Simulation summary

Task: estimate the PBE result for Zn₂AlSi₂N₅ (P2₁, monoclinic).
Answer: density 4.45 g/cm³, energy above competing phases 20 meV/atom and cohesive energy 4.98 eV/atom

Task: estimate the PBE result for beta-potassium silanide.
Answer: density 1.41 g/cm³, energy above competing phases -55 meV/atom and cohesive energy 2.58 eV/atom

Measurements on P3N5 (amorphous) find an optical gap of 5.1 eV (film, approximate value).
Q: What does PBE give for gamma-triphosphorus pentanitride (Imm2, orthorhombic)?
A: The calculated band gap is 2.59 eV.

Q: What does PBE give for Gd₂Pt₁₇ intermetallic (P-6m2, hexagonal)?
A: The density is 17.60 g/cm³, the energy above competing phases is 40 meV/atom, the cohesive energy is 5.74 eV/atom and the states at Fermi level is 0.81 per eV per atom.

In experiments on K2ZnS2 (Ibam), the band gap is 3.9 eV (powder, diffuse reflectance).
Q: What does HSE06 give for potassium zinc sulfide (K₂ZnS₂) (Ibam, orthorhombic)?
A: The calculated band gap is 3.81 eV.

Q: What does r2SCAN give for YMnCo₄ intermetallic (P6₃/mmc, hexagonal)?
A: The energy of formation is -0.13 eV per atom.

Task: estimate the r2SCAN result for titanium iridium phosphide (TiIrP) (F-43m, cubic).
Answer: density 9.38 g/cm³, energy above competing phases 67 meV/atom and cohesive energy 6.12 eV/atom

Task: estimate the r2SCAN result for cadmium zinc sulfide (Cd₃ZnS₄) (P-4m2, tetragonal).
Answer: volume 23.8 Å³ per atom